Computed values

Task: estimate the optB88-vdW result for CsSeTl in P4/nmm.
Answer: ΔEf -0.95 eV per atom

Task: estimate the MS-PBEl result for Hf4N in Cmce (pressure: 7.5 GPa).
Answer: density of states within about 0.2 eV of the Fermi energy 0.580 states/eV per atom

Task: estimate the SevenNet-0 (machine-learned potential) result for Al7As7InP in Cm ((100) in-plane biaxial strain of -3%).
Answer: E(ε) − E(0) 18.55 meV per atom and average in-plane stress (σxx + σyy)/2 (tensile > 0) -4.253 GPa

Q: What does SevenNet-l3i5 (machine-learned potential) give for HfGeS4 in I41/a?
A: The G_Hill is 30.98 GPa, the Young's modulus (Voigt–Reuss–Hill average) is 83.73 GPa, the elastic constant C11 is 147.5 GPa, the elastic constant C12 is 72.31 GPa, the elastic constant C13 is 69.58 GPa and the elastic constant C33 is 128.7 GPa.

Task: estimate the rSCAN result for InPd3 in Pm-3m ((110) in-plane biaxial strain of +2.4%).
Answer: density of states within about 0.2 eV of the Fermi energy 0.750 states/eV per atom, average Fermi velocity 3.738 10⁵ m/s, E(ε) − E(0) 12.62 meV per atom and average in-plane stress (σxx + σyy)/2 (tensile > 0) 5.204 GPa

Task: estimate the M06-2X result for C4H12I4N2 in P-1.
Answer: computed smallest direct gap 5.109 eV

Task: estimate the DFT-r2SCAN result for Au2Si in Fm-3m.
Answer: ΔEf 0.04 eV per atom

Q: What does SevenNet-0 (machine-learned potential) give for GaHgRh2 in P42/mmc?
A: The elastic constant C44 is 38.66 GPa and the Poisson's ratio (Hill) is 0.431.

Q: What does DFT-r2SCAN give for InLaNi4 in Cmmm?
A: The ΔEf is -0.30 eV per atom.

Q: What does DFT (LDA) give for CdSe3Te2Zn4 in Cm?
A: The electron effective mass is 0.06 m0.

Task: estimate the DFT-HSE06 result for α-CdO4U.
Answer: computed smallest direct gap 3.781 eV and mh* (harmonic average over directions) 1.512 m0

Q: What does PBEsol+DMFT give for AlFe3Pt12 in P4/mmm?
A: The max. long-lived d moment (PM state) is 2.875 μ_B and the largest equal-time local magnetic moment of any d shell is 3.019 μ_B.

Task: estimate the DFT-PBEsol result for Ce2FeO4 in I4/mmm.
Answer: density of states within about 0.2 eV of the Fermi energy 1.414 states/eV per atom, DOS spin polarization near EF 36.78 % and maximum site-projected spin moment 2.257 μ_B

Task: estimate the DFT (LDA) result for AlCdSbSe in R3m.
Answer: computed Eg 0.27 eV

Task: estimate the HISS result for NaCrHfTe4 in Cm (spins alternating (010) planes).
Answer: computed Eg 0.70 eV

In experiments on unstrained O2Sn (P42/mnm), the volume is 11.91 Å³/atom (diffraction).
Q: What does DFT (LDA) give for rutile O2Sn ((100) in-plane biaxial strain of -2.25%)?
A: The cell volume per atom is 12.0 Å³ per atom.

Task: estimate the DFT-HSE06 result for Co7Fe in P-6m2 (remark: doubtful: the cell isn't fully relaxed).
Answer: computed Eg 0.00 eV

Task: estimate the HSE06+D3(BJ) result for S3SeZr2 in Fmm2 (pressure: 4 GPa).
Answer: computed Eg 0.00 eV

Q: What does DFT-r2SCAN give for C2CrMo2 in R-3m?
A: The computed Eg is 0.00 eV.

Q: What does DFT-r2SCAN give for BiCa2NbO6 in C2/m (under uniaxial strain of -1% in the [010] direction)?
A: The electron effective mass is 0.50 m0.

Q: What does PET-MAD-S 1.6 (machine-learned potential) give for PbSi3C2Ge2 in P-4m2?
A: The cell volume per atom is 16.6 Å³ per atom.

Q: What does DFT-PBEsol give for AgCu7O4 in C2/m?
A: The cell volume per atom is 13.0 Å³ per atom.

Task: estimate the DFT-HSE06 result for Pt2SnU in P63/mmc (remark: doubtful).
Answer: cell volume per atom 21.9 Å³ per atom

Q: What does DFT-r2SCAN give for AuInNi2Sn4 in P-3m1 ((11-20) in-plane biaxial strain of +0.5%)?
A: The relative change in the (11-20) interplanar spacing is -0.434 %.